DFT-PBE run on SnPbSi2Ge4 (space group Pm) finished: atomic volume = 26.5 Å³/atom
PBE+D3(BJ) run on ε-InSe finished: atomic volume = 29.2 Å³/atom
PBE+D3(BJ) run on rhombohedral NiBrI (space group R3m, no. 160), substitutional Se on the I site (Se_{I}), substitution level 1/8 finished: unit cell dimension a = 3.735 angstrom, c lattice constant = 18.26 angstrom, average of the 3 shortest interatomic distances from the doping site = 2.417 angstrom, volume change per atom = -2.595 %
PET-OMAD-S (machine-learned potential) run on calcite CaCO3 finished: atomic volume = 12.1 Å³/atom [experiment: volume 12.26 Å³/atom (diffraction)]
RPBE run on InGaN2 (space group P3m1), (11-20) surface, 5.0 Å film finished: ionization potential = 4.95 eV
DFT-PBEsol run on rhombohedral Li2TaNbO6 (space group R3, no. 146) finished: atomic volume = 10.6 Å³/atom
DFT-r2SCAN run on monoclinic ordered Sc0.75Al0.25N (space group P2/c, no. 13) finished: atomic volume = 10.7 Å³/atom
revPBE run on cubic CoGa2O4 (space group Fd-3m, no. 227), neutral Ga vacancy defect (Vac_{Ga}), 28-site supercell, all Δμ = 0 relative to the elemental phases (remark: doubtful: it includes the strain energy of another functional's geometry) finished: ΔEf = 4.41 eV
optB86b-vdW run on K2TaNbO6 (space group R3m) (remark: doubtful: it includes the strain energy of another functional's geometry) finished: E_f = -2.78 eV/atom
PET-OMat-S (machine-learned potential) run on rhombohedral BiAs(11-20) slab (space group R3m, no. 160), 4.2 Å thin film finished: surface energy σ = 0.24 J/m²
DFT (LDA) run on Cd2SeTe (space group P3m1), (11-20) surface, 8.9 Å film finished: electron affinity = 4.43 eV
PET-OMat-S+D3(BJ) (machine-learned potential) run on monoclinic GaAlB2N4(010) slab (space group Cm, no. 8), 4.2 Å thin film finished: surface energy σ = 1.76 J/m²